CeRu2Si2 (space group I4/mmm) | optB88-vdW | elastic constant C33: 213 GPa | elastic constant C44: 69.4 GPa | elastic constant C66: 111 GPa; vs expt.: C33 121.5 GPa (tetragonal ThCr2Si2-type, 300 K, elastic constants reported in earlier work)
Ti5Si3 (space group P63/mcm) | revPBE+D3 | elastic constant C33: 310 GPa | elastic constant C44: 111 GPa | elastic constant C66: 99.4 GPa; vs expt.: C33 268 GPa (hexagonal Ti5Si3, 298 K), C44 93 GPa (hexagonal Ti5Si3, 298 K), C66 89.3 GPa (single crystal, rectangular parallelepiped resonance)
L12 FeNi3 | HSE06+D3 | elastic constant C33: 280 GPa | elastic constant C44: 163 GPa | elastic constant C66: 163 GPa; vs expt.: C44 124 GPa (298 K)
CeRu4Sb12 (space group Im-3) | r2SCAN | elastic constant C33: 210 GPa | elastic constant C44: 48.4 GPa | elastic constant C66: 48.4 GPa